Computed values

Compound  Symmetry  System  measured  Method  Remark  Result
BaYPt2  P4/mmm, No. 123  (110)-oriented surface, 5.0 Å film  -  DFT (r2SCAN)  -  calculated E_gap 0.00 eV
TaPd2Zn  P4/mmm, No. 123  (110)-oriented surface, 6.0 Å film  -  DFT (r2SCAN)  -  E_surf 2.02 J/m²
rhombohedral CdSnO3  -  Si-for-O substitution, 1 in 24  undoped CdSnO3 (ilmenite, R-3): band gap 3.07 eV  DFT-PBEsol  -  calculated largest energy gap near the Fermi level 1.122 eV; calculated energy separation between the highest filled and lowest empty states 0.430 eV
Y6PdBi2  P31m  neutral Bi vacancy, 27-atom cell  -  DFT (r2SCAN)  -  average DOS within approximately ±0.4 eV of the Fermi level 1.183 states/eV per atom
BaPtGa  P213  neutral Ba interstitial, 24-atom cell, from the pure elements  -  PET-OMAD-S (machine-learned potential)  -  defect formation energy 2.24 eV
CaZnSbH  R-3m, No. 166  -  -  TM  -  hole effective mass (harmonic mean over directions) 0.174 m0
V3Mo  Cmcm  (010) surface, 16.8 Å film  -  hybrid DFT (HSE06)  doubtful: it includes the strain energy of another functional's geometry  E_surf 2.82 J/m²
In5As3S3  Pm, No. 6  neutral vacancy on the In sublattice (next to 3 As and 1 S), 33-atom cell  -  DFT (LDA)  doubtful: the moment doesn't fit the electron count, so bands are partly filled on this k-mesh  total spin magnetic moment of the cell 0.556 μ_B; max. atomic spin moment m_s 0.131 μ_B
triclinic NbS3  -  -  band gap 1.0 eV (photoconduction edge)  DSH  -  calculated largest energy gap near the Fermi level 1.192 eV; calculated energy separation between the highest filled and lowest empty states 1.192 eV
ordered Ga0.5Al1.5NAs  P1, No. 1  -  -  DFT-PBEsol  -  average volume per atom 15.6 A^3/atom
Y3Ni2Si2  Immm, No. 71  (100)-oriented surface, 8.0 Å film  -  r2SCAN+rVV10  -  work function 3.58 eV
NbNiSi  Pnma  -  -  hybrid DFT (HSE06)  -  heat of formation -0.79 eV atom⁻¹
Co5Pd3  I4/mmm  neutral Co vacancy (next to 8 Co and 4 Pd), 32-atom cell, Pd-rich  -  PET-OMat-S (machine-learned potential)  -  defect formation energy 1.56 eV
paraelectric SbSI  -  neutral interstitial Cu, 24-atom cell  undoped SbSI (paraelectric, Pnma): optical gap 1.95 eV (300 K, optical absorption edge)  DFT (LDA)  -  calculated largest energy gap near the Fermi level 1.302 eV; calculated energy separation between the highest filled and lowest empty states 0.000 eV
rocksalt ScN  -  Pd-for-Sc substitution, 1 in 16  -  DFT-PBEsol  -  average DOS within approximately ±0.4 eV of the Fermi level 0.135 states/eV per atom
Ge13Si  R3, No. 146  P-for-Ge substitution (site 5 of 5), 1 in 52  -  MACE-MPA-0 (machine-learned potential)  -  energy of substitution 0.00 eV
Y2Rh3GaGe4  P-4m2, No. 115  Pb-for-Ga substitution, 1 in 4  -  r2SCAN+rVV10+SOC  -  average DOS within approximately ±0.4 eV of the Fermi level 0.431 states/eV per atom
Y2Sc2CSb2  I4/mmm, No. 139  (100)-oriented surface, 11.1 Å film  -  r2SCAN+rVV10+SOC  -  average DOS within approximately ±0.2 eV of the Fermi level 0.839 states/eV per atom
FePt2Ni5  Cmmm, No. 65  neutral vacancy on the Ni sublattice (site 3 of 3), 32-atom cell, from the pure elements  -  rev-vdW-DF2  doubtful: it includes the strain energy of another functional's geometry  defect formation energy 1.01 eV
KRhSe2  R-3m  (11-20) surface, 9.6 Å film  -  DFT-PBEsol  -  CBM depth below vacuum 3.57 eV
AlGa7B16  P6/mmm  -  -  PET-OMAD-S (machine-learned potential)  -  average volume per atom 9.6 A^3/atom
Sc3Pd4Ag  R-3m, No. 166  Co-for-Pd substitution (next to 3 Ag, 6 Pd and 5 Sc), 1 in 16  -  OFR2  doubtful: it includes the strain energy of another functional's geometry  energy of substitution 1.46 eV
Y4AlZn5  Amm2, No. 38  -  -  DFT (r2SCAN)  -  average volume per atom 21.6 A^3/atom
HfMnPd14  P4/mmm  neutral Pd vacancy (site 2 of 5), 32-atom cell  -  SOGGA  -  average DOS within approximately ±0.4 eV of the Fermi level 1.085 states/eV per atom; spin polarisation near the Fermi level -0.20 %; total spin magnetic moment of the cell 9.591 μ_B; max. atomic spin moment m_s 3.802 μ_B